DFT results

Task: estimate the r²SCAN result for CuO4PTl (space group C2/c, No. 15).
Answer: G-modulus 16.5 GPa, Young's modulus (Y) 41.9 GPa, lateral contraction ratio ν 0.27, D_calc 5.76 g/cm3, bulk modulus B 23.9 GPa and universal elastic anisotropy (AU) 2.3

Task: estimate the r²SCAN result for CaCuPdY (space group Amm2, No. 38).
Answer: principal EFG component Vzz at the Ca site 0.59 ×10²¹ V/m², ηQ(Ca) 0.58, magnitude of the Ca quadrupole coupling constant 0.578 MHz, Ca NQR frequency ν_NQR (highest line) 0.120 MHz, principal EFG component Vzz at the Y site -4.35 ×10²¹ V/m² and ηQ(Y) 0.91

Q: What does r²SCAN give for F12NaSc4 (space group I4/mmm, No. 139)?
A: The Sc 3d PDOS at EF (states/eV/Sc atom) is 1.15 and the F 2p PDOS at EF (states/eV/F atom) is 0.014.

Task: estimate the r²SCAN result for Ca2CdN2 (space group I4/mmm, No. 139).
Answer: conduction-band effective mass 0.85 m₀

Q: What does r²SCAN give for Lu4Os7Ge6 (space group Im-3m)?
A: The G-modulus is 94.7 GPa, the Young's modulus (Y) is 243 GPa, the lateral contraction ratio ν is 0.28, the D_calc is 14.6 g/cm3, the bulk modulus B is 188 GPa and the universal elastic anisotropy (AU) is 0.02.

Q: What does r2SCAN+U+rVV10 give for Cs2CoBr4Cl2 (space group Immm)?
A: The saturation magnetisation μ_0M_s is 0.050 T and the Fermi-level spin polarization is 47 %.

Q: What does r²SCAN give for Al2Ru3Sc (space group Cmmm, No. 65)?
A: The plasma frequency is 5.14 eV, the √⟨v_F²⟩ is 4.18 ×10⁵ m/s, the ρλ is 9.04 ×10⁻¹⁶ Ω m², the lowest plasma frequency ωp is 4.40 eV, the Drude plasma energy (maximum over directions) is 6.13 eV and the ρ × λ (best axis) is 6.93 ×10⁻¹⁶ Ω m².

Q: What does r²SCAN give for OsGe2 (osmium digermanide) (space group C2/m, No. 12)?
A: The electronic density of states N(EF) with SO coupling is 0.07 per eV per atom.

Task: estimate the HSE result for RbHoTe2 (space group R-3m) (remark: 4f levels left out).
Answer: calculated VBM–CBM gap 1.96 eV

Task: estimate the r²SCAN result for Al2CuPd6 (space group P42/mnm, No. 136).
Answer: Pd 4d PDOS at EF (states/eV/Pd atom) 0.29, Cu 3d PDOS at EF (states/eV/Cu atom) 0.20 and Al 3p PDOS at EF (states/eV/Al atom) 0.36

Q: What does r²SCAN give for Co4Ni3Pt (space group Pmma, No. 51)?
A: The site-projected magnetic moment of Pt is 0.38 μB.

Task: estimate the r2SCAN+U result for MnTiF6 (manganese fluorotitanate) (space group R-3, No. 148).
Answer: elastic tensor component C15 -5.5 GPa

Task: estimate the r²SCAN result for Al8PtY2 (space group P4/mmm, No. 123).
Answer: average Y Bader charge 1.29 e, average Pt Bader charge -4.62 e and average Al Bader charge 0.26 e

Q: What does r²SCAN give for CdNi4Sc (space group F-43m, No. 216)?
A: The G-modulus is 77.1 GPa, the Young's modulus (Y) is 199 GPa, the lateral contraction ratio ν is 0.29, the D_calc is 8.23 g/cm3, the bulk modulus B is 161 GPa and the universal elastic anisotropy (AU) is 0.11.

Task: estimate the r²SCAN result for HfZr3N2 (space group P-3m1).
Answer: bulk modulus B 164 GPa

Task: estimate the HSE result for C9H14EuN3O10S3 (space group P-1, No. 2).
Answer: calculated VBM–CBM gap 2.13 eV

Task: estimate the r²SCAN result for CaO8S2Zn (space group C2/m, No. 12).
Answer: average Ca Bader charge 1.70 e, average Zn Bader charge 1.50 e, average S Bader charge 4.10 e and average O Bader charge -1.43 e

Task: estimate the r2SCAN+U result for Cs3Ge2O11U2 (space group P21/c, No. 14).
Answer: saturation magnetisation μ_0M_s 0.034 T

Q: What does r²SCAN give for KIr4O8 (space group I4/m)?
A: The paramagnetic Curie–Weiss temperature is 204 K.

Q: What does r²SCAN give for CaIn12Sn6 (space group R-3, No. 148)?
A: The principal EFG component Vzz at the Ca site is 2.09 ×10²¹ V/m², the ηQ(Ca) is 0.00, the magnitude of the Ca quadrupole coupling constant is 2.06 MHz, the Ca NQR frequency ν_NQR (highest line) is 0.442 MHz, the principal EFG component Vzz at the Sn site is 11.6 ×10²¹ V/m² and the ηQ(Sn) is 0.37.

Q: What does HSE give for AsBa8Cl4P3 (space group R-3m, No. 166)?
A: The calculated band gap in the presence of spin-orbit coupling is 1.73 eV.

Task: estimate the r²SCAN result for Au3In2MgY3 (space group Amm2, No. 38).
Answer: (ρλ)_max (worst transport axis) 46.6 ×10⁻¹⁶ Ω m²

Q: What does r²SCAN give for tetragonal dizinc titanate?
A: The G-modulus is 65.6 GPa, the Young's modulus (Y) is 175 GPa, the lateral contraction ratio ν is 0.34, the D_calc is 5.34 g/cm3, the bulk modulus B is 179 GPa and the universal elastic anisotropy (AU) is 0.67.
Experiment gives Zn2TiO4 (alloy, Fd-3m) a bulk modulus of 162 GPa (synchrotron XRD in a diamond-anvil cell). Experiment gives Zn2TiO4 (spinel, Fd-3m) a density of 5.33 g/cm³ (X-ray density).

Task: estimate the r²SCAN result for Pt6SnBi (space group P4/mmm).
Answer: average Pt Bader charge -0.38 e, average Sn Bader charge 1.27 e and average Bi Bader charge 1.02 e

Q: What does r²SCAN give for BaC8 (space group Fddd, No. 70)?
A: The unscreened free-electron (Drude) plasma energy is 4.51 eV, the minimum unscreened plasma energy over polarizations is 1.43 eV, the lowest plasmon energy is 3.33 eV, the transparency window width above the plasmon energy is 0.38 eV, the plasmonic figure of merit −ε′/ε″ at 633 nm is 1.9 and the total solar absorptance of an opaque surface is 38 %.

Task: estimate the r²SCAN result for MoZr5 (space group P4/mmm, No. 123).
Answer: principal EFG component Vzz at the Mo site 4.87 ×10²¹ V/m², ηQ(Mo) 0.00, magnitude of the Mo quadrupole coupling constant 2.59 MHz and Mo NQR frequency ν_NQR (highest line) 0.778 MHz

Task: estimate the r²SCAN result for CSScZr (space group P-6m2, No. 187).
Answer: electronic DOS at the Fermi energy 0.47 per eV per atom

Task: estimate the r²SCAN result for PdRu6Ta5 (space group Immm, No. 71).
Answer: electronic density of states N(EF) with SO coupling 0.46 per eV per atom

Q: What does r2SCAN+U shifted to the HSE06 gap give for CeCl6U (space group P-6, No. 174)?
A: The calculated excess of the optical onset over the energy gap is 0.10 eV, the direct absorption onset at α = 10 μm⁻¹ is 5.87 eV, the linear absorption coefficient (direct transitions, 589 nm) is 0.00 per μm and the η_max of an ideal 0.5 μm thick solar cell (direct transitions only) is 3.9 %.

Task: estimate the r²SCAN result for InRh2Si2 (space group I4/mmm, No. 139).
Answer: n(Rh 4d) per atom summed over filled states 8.4, EF-referenced center of mass of the occupied Rh 4d partial DOS -3.69 eV, n(In 5s) per atom summed over filled states 1.2, EF-referenced center of mass of the occupied In 5s partial DOS -6.15 eV, n(In 5p) per atom summed over filled states 2.1 and EF-referenced center of mass of the occupied In 5p partial DOS -3.43 eV

Q: What does r²SCAN give for NiP6Ru (space group C2/m, No. 12)?
A: The bulk modulus B0 is 149 GPa.

Q: What does r²SCAN give for MgRuY (space group P21/c, No. 14)?
A: The real part of the dielectric function at 633 nm is -1.4 and the imaginary part of the relative permittivity at 633 nm is 24.